AlVSe₄, free-standing 2D crystal, +1.5% equibiaxial in-plane strain by GGA-PBE -> E_strained − E_unstrained 3.481 meV per atom, average in-plane stress σ_2D (+ tensile, − compressive) 1.104 N/m
RbSr₃AsSe₂ (#123) by vdW-DF-cx (remark: without LO-TO splitting) -> highest optical phonon frequency at Γ 190 cm-1
Sn₃Si₃N₈ (#174) by HSE06@PBE -> calculated band gap 2.7 eV
Pb2SnTiO6 (I4mm) by DFT-LDA -> volume 13 A^3/atom
SnGeTe₂, free-standing 2D crystal, +2% equibiaxial in-plane strain by revPBE -> CBM effective mass 0.11 mₑ
orthorhombic HgO by r2SCAN+D3(BJ) -> volume 16 A^3/atom; vs measured: volume = 16.07 Å³/atom (diffraction)
Fe₂O₃ (#167), biaxially strained by -1.5% in the (0001) plane by GGA-PBEsol -> lattice strain perpendicular to the (0001) planes 1.841 %
2H-WSe₂, biaxially strained by -1.2% in the (0001) plane by DFT-LDA -> volume 19 A^3/atom; vs measured: unstrained WSe2 (P63/mmc): volume = 20.26 Å³/atom (diffraction)
NdRu3Si2 (P6/mmm) by GGA-PBEsol -> density of states N(E) averaged over approximately E_F ± 0.2 eV 0.934 states/eV per atom
demicheleite-(Br) (BiSBr) (#62), +3.6% [010] uniaxial strain by HSE06@PBE -> calculated minimum direct band gap 2.683 eV; vs measured: BiSBr (Pnma): smallest direct gap = 2.03 eV (film, photothermal deflection spectroscopy)
Na₃BiSe₄ (#217) by r2SCAN meta-GGA -> lowest zone-centre optic mode frequency (negative when imaginary) 50.33 cm-1
Zn₃SeTe₂ (#186) by GLLB-SC -> CBM effective mass 0.11 mₑ
θ-TaN, biaxially strained by +2.4% in the (0001) plane by GGA-PBEsol -> lowest zone-centre optic mode frequency (negative when imaginary) 502.7 cm-1
paraelectric LiNbO3 (R-3c), +3% uniaxial strain along [1-100] by optB88-vdW -> calculated band gap 2.4 eV; vs measured: unstrained LiNbO3 (ferroelectric, R3c): optical gap = 3.78 eV (direct, optical absorption)
Sr₂RuFeO₆ (#123) by HSEsol -> magnetic moment 0.5 μB/atom
GeTe (#194) by LAK -> volume 29 A^3/atom; vs measured: GeTe (Fm-3m): volume = 26.81 Å³/atom (diffraction)
MgCdSTe (#160), +1% (112̄0) biaxial strain, out-of-plane dimension fixed by PBE0@PBE -> calculated band gap 2.0 eV
In₂Ga₂SSe₃ (#156) by r2SCAN+D4 -> formation energy -0.7 eV per atom
LiPSe₂ (#9) by GGA-PBE -> volume 22 A^3/atom
GaB₅N₃Sb₃ (#5), at a pressure of 1.5 GPa by PET-OMAD-S+D3(BJ) (machine-learned potential) -> volume 16 A^3/atom
CrB-type CuZr by DFT-LDA (remark: doubtful: it includes the strain energy of another functional's geometry) -> formation energy -0.1 eV per atom
Hg3S2Se (P3m1) by PET-MAD-S 1.6 (machine-learned potential) -> volume 27 A^3/atom
TaPtSe₄ (#12), at a pressure of 4 GPa by PBE+D3(BJ) -> length of lattice vector a 12.60 Å, b lattice parameter 3.563 Å, lattice parameter c 6.121 Å, calculated density 9.547 g/cm^3, average distance from each atom to its closest neighbor 2.543 Å, shortest Ta–neighbor distance in the first coordination shell 2.559 Å
HgS (#186), biaxially strained by +2.25% in the (0001) plane by r2SCAN meta-GGA (remark: without LO-TO splitting) -> highest optical phonon frequency at Γ 272 cm-1; vs measured: unstrained HgS (P3121): highest zone-centre phonon = 342 cm⁻¹ (Raman and infrared spectroscopy)